With rSCAN, we obtain for PdAl2 [Fm-3m, #225] a cell volume per atom of 17.1 Å³/atom.

With optB86b-vdW, we obtain for MgZrGa6 [P4/mmm, #123] a cell volume per atom of 17.4 Å³/atom.

Calculations on Sb2S [P4/nmm, #129] with rVV10 yield a cell volume per atom of 27.4 Å³/atom.

With HSE06, we obtain for Ag2Te2Se [C2/m, #12] a cell volume per atom of 26.3 Å³/atom.

Calculations on CsCuCdS2 [Cmme, #67] with GGA-PBEsol yield a cell volume per atom of 26.0 Å³/atom.

Calculations on AlB2-type TaB2 [P6/mmm] with PET-MAD-S 1.6 (machine-learned potential) yield a cell volume per atom of 9.1 Å³/atom. Experiment gives it a volume of 8.90 Å³/atom (diffraction).

With Stillinger-Weber (force field), we obtain for ordered CdS0.4Se0.6 [R3m, #160] ((0001)-plane biaxial strain: -1%) a cell volume per atom of 26.1 Å³/atom.

Calculations on Cs2La2SSe3 [P3m1] (+1.5% biaxial strain in the (0001) plane) with rMS-RPBEl yield a cell volume per atom of 37.5 Å³/atom.

Calculations on Mg3BiI3 [Pm, #6] with PET-OMat-S (machine-learned potential) yield a cell volume per atom of 42.4 Å³/atom.

With optPBE-vdW, we obtain for antiperovskite Ca3SnO [Pm-3m] (+1.5% biaxial strain in the (110) plane) a cell volume per atom of 23.2 Å³/atom. In the lab, unstrained Ca3SnO (Pm-3m) shows a volume of 22.59 Å³/atom (diffraction).

Calculations on HfAuGa [F-43m, #216] with LDA yield a cell volume per atom of 19.4 Å³/atom.

Calculations on LuN [F-43m] with r²SCAN-L yield a cell volume per atom of 16.8 Å³/atom. Experimentally, LuN (Fm-3m) has a volume of 13.53 Å³/atom (diffraction).

With OFR2, we obtain for Nb2Fe [I4/mcm, #140] a cell volume per atom of 15.3 Å³/atom.

With r²SCAN, we obtain for SrCaBi2F10 [C2] a cell volume per atom of 13.9 Å³/atom.

With r²SCAN, we obtain for Mg2HgZnS4 [P3m1] (at 1 GPa) a cell volume per atom of 22.3 Å³/atom.

With HSE12s, we obtain for Mg2CuInSe4 [Cm, #8] a cell volume per atom of 25.7 Å³/atom.

Calculations on ordered CdS0.5Se0.25Te0.25 [C2/m, #12] with r²SCAN yield a cell volume per atom of 22.9 Å³/atom.

Calculations on Ca3In2Sn [Cmmm, #65] with r²SCAN yield a cell volume per atom of 28.3 Å³/atom.

With r²SCAN, we obtain for InBPAs [Pmm2, #25] a cell volume per atom of 19.0 Å³/atom.

Calculations on AgSbO3 [C2/m] with PET-OMAD-S (machine-learned potential) yield a cell volume per atom of 14.1 Å³/atom. As measured, AgSbO3 (Fd-3m) has a volume of 13.44 Å³/atom (298 K, diffraction).

Calculations on Ga4Al3As3Sb4 [R3m] with GGA-PBEsol yield a cell volume per atom of 26.2 Å³/atom.

With LAK, we obtain for NaCl-type mercury sulfide a cell volume per atom of 22.8 Å³/atom. When HgS (F-43m) is measured, the volume is 25.05 Å³/atom (diffraction).

Calculations on ordered InP0.5As0.5 [I-42d, #122] with PET-OMAD-S (machine-learned potential) yield a cell volume per atom of 26.8 Å³/atom.

Calculations on GaAl3N4 [R-3m] (-0.75% uniaxial strain along [1-100]) with r²SCAN yield a cell volume per atom of 8.5 Å³/atom.

With HSE06, we obtain for Sr2AgAu3Al6 [P-6m2] a cell volume per atom of 20.1 Å³/atom.

Calculations on AuCoO2 [P6_3/mmc, #194] with r²SCAN yield a cell volume per atom of 10.9 Å³/atom.

Calculations on Zn6HfO8 [Fm-3m, #225] with HISS yield a cell volume per atom of 10.6 Å³/atom.

With HSE06, we obtain for RuNbCN [Amm2, #38] a cell volume per atom of 10.4 Å³/atom.

Calculations on HfZrS4 [P-3m1] with r²SCAN+D3(BJ) yield a cell volume per atom of 22.4 Å³/atom.

With PET-OMat-S (machine-learned potential), we obtain for Hf2ZrLiN [P4/mmm, #123] a cell volume per atom of 17.5 Å³/atom.

Calculations on CuAgGe4P6 [Cm, #8] with GGA-PBEsol yield a cell volume per atom of 19.8 Å³/atom.

Calculations on ZnSc2In [Cmcm, #63] with HSE06 yield a cell volume per atom of 20.7 Å³/atom.